When Ag2CdO2 (space group P41212) is calculated with DFT-HSE06, the computed Eg^dir is 1.12 eV.
When CdPdF6 (space group R-3) is calculated with r²SCAN+rVV10, the formation energy is -1.89 eV per atom.
When Ni₅ZnGa₂ (space group Pmm2, no. 25) is calculated with DFT-r2SCAN, the formation energy is -0.28 eV per atom.
We ran r²SCAN+U on La3FeO5 (space group Pm) and found that its calculated density is 5.79 g/cm³ and its energy relative to competing phases is 123 meV atom⁻¹.
Experimentally, CsNiF3 (P63/mmc) has an ordered moment of 2.26 μB (for Ni, neutron diffraction). Experimentally, CsNiF3 (phase not stated) has a saturation moment per atom of 0.12 μB (4.2 K, not the form ordering near 2.7 K). When CsNiF₃ (space group Pm3̄m, no. 221) is calculated with r²SCAN+U, the maximum local magnetic moment is 1.77 μB, the volume magnetization μ0M is 0.00 T and the min(E_non-FM) − EFM is -49.9 meV per magnetic atom.
When AsSeBr (space group P3m1, no. 156) is calculated with r²SCAN+rVV10, the formation energy is -0.29 eV per atom.
When Pb2ZnWO6 (space group C2) is calculated with DFT-r2SCAN, the magnetic moment is 0.00 μB per atom.
We ran r²SCAN+rVV10 on SrSe₂O₅ (space group P1̄, no. 2) and found that its magnetic moment is 0.00 μB per atom.
When CuBe₈C₄ (space group R3m, no. 160) is calculated with r²SCAN+rVV10, the magnetic moment is 0.00 μB per atom.
We ran r²SCAN+rVV10 on CsSnVSe₄ (space group P1̄, no. 2) and found that its volume is 32.4 Å3/atom.
We ran r²SCAN+rVV10 on CrVO4-type TlPO₄ and found that its calculated density is 6.44 g/cm³, its energy relative to competing phases is -35 meV atom⁻¹ and its atomization energy per atom is 4.69 eV per atom.
When Sc₂NiAl₃ (space group P6₃/mmc, no. 194) is calculated with DFT-r2SCAN (remark: the magnetic order is undecided), the maximum local magnetic moment is 0.26 μB, the volume magnetization μ0M is 0.11 T, the spin polarization ratio at the Fermi energy (absolute value) is 34 % and the min(E_non-FM) − EFM is 0.0 meV per magnetic atom.